Calculated properties

[DFT (PBE)] Sr2TiSnO6 (I4/m): volume = 12.9 Å³/atom
[r2SCAN meta-GGA] TaVSi2 (R-3m): volume = 15.6 Å³/atom
[SevenNet-0 (machine-learned potential)] ordered Sn0.25Ge0.75Se (Cmmm): volume = 24.2 Å³/atom
[DFT (PBE)] Pt (Fm-3m): volume = 15.6 Å³/atom [experimental value: volume 15.08 Å³/atom (diffraction)]
[PET-OMat-S (machine-learned potential)] Sr4Bi3 (I-43d): volume = 38.3 Å³/atom [experimental value: volume 36.81 Å³/atom (diffraction)]
[PET-OMat-S+D3(BJ) (machine-learned potential)] ordered BaZr0.5Ti0.5O3 (P4/mmm): volume = 13.9 Å³/atom
[GFN1-xTB (tight binding)] In5P3As2 (I-4m2), +0.5% uniaxial strain along [100]: volume = 27.2 Å³/atom
[MACE-MPA-0 (machine-learned potential)] ScCd4 (I4/m), -2% uniaxial strain along [001]: volume = 22.0 Å³/atom
[PET-MAD-S 1.6 (machine-learned potential)] ordered NbAs0.25P0.75 (P1): volume = 16.4 Å³/atom
[DFT (PBEsol)] potassium plumbate (Cmcm): volume = 18.6 Å³/atom [experimental value: K2PbO3 (P63/mcm): volume 15.87 Å³/atom (diffraction)]
[GFN1-xTB (tight binding)] ordered Ga0.8Al0.2P0.4As0.6 (R3m), -0.5% biaxial strain parallel to (0001): volume = 22.9 Å³/atom
[DFT (PBE)] CuPt-ordered Ga0.5In0.5As (R3m): volume = 26.9 Å³/atom
[DFT-LDA] CdZnO2 (R3m), at 8 GPa: volume = 12.8 Å³/atom
[MACE-MPA-0 (machine-learned potential)] ordered NiMo0.5W0.5Si4 (C222) (remark: doubtful: it relaxed to a cell whose proportions differ from the given one's by over 8%): volume = 13.2 Å³/atom
[DFT (PBEsol)] ordered Hg0.875Zn0.125Se0.375Te0.625 (R3m), +1.5% biaxial strain parallel to (0001): volume = 32.2 Å³/atom
[MACE-MPA-0+D3(BJ) (machine-learned potential)] scandium niobate (P-4m2), at a pressure of 6 GPa: volume = 10.3 Å³/atom
[DFT (PBE)] ordered Ga0.75Al0.25N (Cm), Cm site ordering, fraction of unlike pairs = 42%: volume = 11.5 Å³/atom
[DFT-LDA] titanium(IV) chloride (P2/c): volume = 22.1 Å³/atom [experimental value: TiCl4 (P21/c): volume 29.62 Å³/atom (150 K, diffraction)]
[PBE+D3(BJ)] 1T-HfSe2 (P-3m1): volume = 24.2 Å³/atom
[SevenNet-0 (machine-learned potential)] V2O5 (I4/mmm), at 16 GPa: volume = 14.1 Å³/atom [experimental value: V2O5 (Pmmn) at ambient pressure: volume 12.91 Å³/atom (diffraction)]
[DFT (PBE)] ordered Hg0.5Mg0.5Se0.5Te0.5 (R3m): volume = 31.9 Å³/atom
[DFT (PBEsol)] CdCuCl4 (I-4): volume = 27.0 Å³/atom
[r2SCAN meta-GGA] ordered Hf0.25Zr0.25Ti0.5O2 (Pmmm), +2% biaxial strain parallel to (001): volume = 12.0 Å³/atom
[DFT (PBEsol)] BaLi2S2 (P-3m1): volume = 22.3 Å³/atom
[PET-OMat-S (machine-learned potential)] Hf2Zr2C3N (R-3m), +1% biaxial strain parallel to (0001): volume = 12.8 Å³/atom
[DFT (PBEsol)] KNaMgF4 (I4mm), -3.6% biaxial strain in the (001) plane: volume = 13.1 Å³/atom
[DFT (PBE)] ordered CsSnCl1.5I1.5 (P-4m2): volume = 43.9 Å³/atom
[PET-MAD-S 1.6 (machine-learned potential)] zinc blende ruthenium nitride: volume = 11.6 Å³/atom
[PET-MAD-S 1.6 (machine-learned potential)] KInHf2O6 (P4/mmm): volume = 13.6 Å³/atom
[DFT (PBEsol)] Hg3SSe2 (Imm2): volume = 27.8 Å³/atom
[DFT (PBEsol)] IrPt2PdSi4 (Pm): volume = 14.6 Å³/atom
[PBE+D3(BJ)] CaBi2SnO6 (R-3), +1.5% biaxial strain in the (0001) plane: volume = 15.7 Å³/atom